r2SCAN+rVV10 run on KLaPaS4 [Imma] finished: protactinium site moment = 0.92 Bohr magnetons
DFT (r2SCAN) run on monoclinic sodium copper neptunium sulfide (Na2Cu2NpS4) [C2/m, monoclinic] finished: copper site moment = -0.04 Bohr magnetons, neptunium site moment = 2.98 Bohr magnetons
DFT (r2SCAN) run on orthorhombic V-W-Cr compound VWCr14 [Cmmm, orthorhombic] finished: vanadium site moment = -1.67 Bohr magnetons, tungsten site moment = -0.79 Bohr magnetons
DFT (r2SCAN) run on tetragonal rubidium potassium neptunium fluoride (Rb2KNpF8) [I-4m2, tetragonal] finished: neptunium site moment = 1.79 Bohr magnetons
r2SCAN+U run on MnRhO4 [P21/c] finished: manganese site moment = 2.61 Bohr magnetons, rhodium site moment = -0.46 Bohr magnetons
r2SCAN+rVV10 run on Ag2MnSbSe4 [Pmn21] finished: manganese site moment = 4.08 Bohr magnetons, antimony site moment = -0.03 Bohr magnetons
DFT (r2SCAN) run on tetragonal Ni-Pt compound NiPt2 [I4/mmm, tetragonal] finished: nickel site moment = 1.08 Bohr magnetons, platinum site moment = 0.34 Bohr magnetons
DFT (r2SCAN) run on VWCr2 [Fm-3m] finished: vanadium site moment = -1.03 Bohr magnetons, tungsten site moment = -0.39 Bohr magnetons, chromium site moment = 1.13 Bohr magnetons
DFT (r2SCAN) run on orthorhombic HNPa2Te2 [Ibam, orthorhombic] finished: protactinium site moment = 0.69 Bohr magnetons, nitrogen site moment = -0.06 Bohr magnetons, hydrogen site moment = 0.04 Bohr magnetons, tellurium site moment = -0.05 Bohr magnetons
r2SCAN+rVV10 run on monoclinic cerium yttrium bromide (CeYBr6) [C2/m, monoclinic] finished: cerium site moment = 1.01 Bohr magnetons
r2SCAN+U run on trigonal lithium silver molybdenum chloride (LiAgMoCl6) [P-31c, trigonal] finished: molybdenum site moment = 1.47 Bohr magnetons
DFT (r2SCAN) run on monoclinic sodium manganese thorium selenide (Na3Mn2ThSe6) [C2/m, monoclinic] finished: manganese site moment = 4.26 Bohr magnetons, thorium site moment = 0.05 Bohr magnetons
r2SCAN+rVV10 run on tetragonal yttrium zirconium antimonide (YZrSb) [I4/mmm, tetragonal] finished: yttrium site moment = 0.08 Bohr magnetons, zirconium site moment = 0.07 Bohr magnetons
DFT (r2SCAN) run on MnRh4Al3 [I4/mmm] finished: manganese site moment = 3.90 Bohr magnetons, rhodium site moment = 0.21 Bohr magnetons
DFT (r2SCAN) run on trigonal BSi6Y10 [P-31m, trigonal] finished: boron site moment = -0.06 Bohr magnetons
r2SCAN+rVV10 run on Cs2SrU3S8 [R3m] finished: uranium site moment = 1.93 Bohr magnetons
r2SCAN+U run on trigonal BaCoNa2O8V2 [P-3, trigonal] finished: cobalt site moment = 2.62 Bohr magnetons, vanadium site moment = 0.04 Bohr magnetons [measured: BaCoNa2O8V2 (P-3m1): ordered moment = 2.2 μB (for Co, 0.3 K, neutron powder diffraction)]
r2SCAN+U+rVV10 run on Ge2VBr6 [C2/m] finished: vanadium site moment = 2.59 Bohr magnetons
DFT (r2SCAN) run on trigonal GdO6Rb3Sb2 [P-3m1, trigonal] finished: gadolinium site moment = 6.86 Bohr magnetons
r2SCAN+U run on double perovskite La2LiMoO6 finished: molybdenum site moment = 0.51 Bohr magnetons
r2SCAN+U run on CoMnSeO6 [C2/c] finished: cobalt site moment = 0.03 Bohr magnetons, manganese site moment = 3.49 Bohr magnetons
r2SCAN+U run on monoclinic Ca3Fe7MnO24Sr5 [Cm, monoclinic] finished: manganese site moment = 2.82 Bohr magnetons
DFT (r2SCAN) run on monoclinic Fe-Pd compound Fe2Pd5 [C2/c, monoclinic] finished: iron site moment = 3.48 Bohr magnetons
r2SCAN+rVV10 run on monoclinic potassium magnesium uranium telluride (K2MgUTe4) [P2/m, monoclinic] finished: uranium site moment = 2.22 Bohr magnetons
DFT (r2SCAN) run on monoclinic B2BaCuO5 [C2, monoclinic] finished: copper site moment = 0.67 Bohr magnetons
DFT (r2SCAN) run on tetragonal Zr-Co-Cu compound Zr2CoCu [P4/mmm, tetragonal] finished: zirconium site moment = -0.28 Bohr magnetons, cobalt site moment = 1.58 Bohr magnetons, copper site moment = -0.09 Bohr magnetons
DFT (r2SCAN) run on tetragonal rhodium ruthenium oxide (Rh2RuO6) [P42/mnm, tetragonal] finished: rhodium site moment = 0.12 Bohr magnetons, ruthenium site moment = -0.26 Bohr magnetons
DFT (r2SCAN) run on tetragonal yttrium iron silicide (YFe2Si2) [I4/mmm, tetragonal] finished: iron site moment = 2.60 Bohr magnetons, silicon site moment = -0.06 Bohr magnetons
DFT (r2SCAN) run on trigonal lithium europium gallium fluoride (LiEuGaF6) [P-31c, trigonal] finished: europium site moment = 6.78 Bohr magnetons
DFT (r2SCAN) run on monoclinic Fe-Pd-Au compound FePd4Au5 [C2/m, monoclinic] finished: iron site moment = 3.49 Bohr magnetons
DFT (r2SCAN) run on cubic Sr-Ca-Au compound Sr2Ca6Au [Fm-3m, cubic] finished: strontium site moment = 0.07 Bohr magnetons
DFT (r2SCAN) run on Ti3AuN [Pm-3m] finished: titanium site moment = 0.25 Bohr magnetons, gold site moment = 0.03 Bohr magnetons, nitrogen site moment = -0.03 Bohr magnetons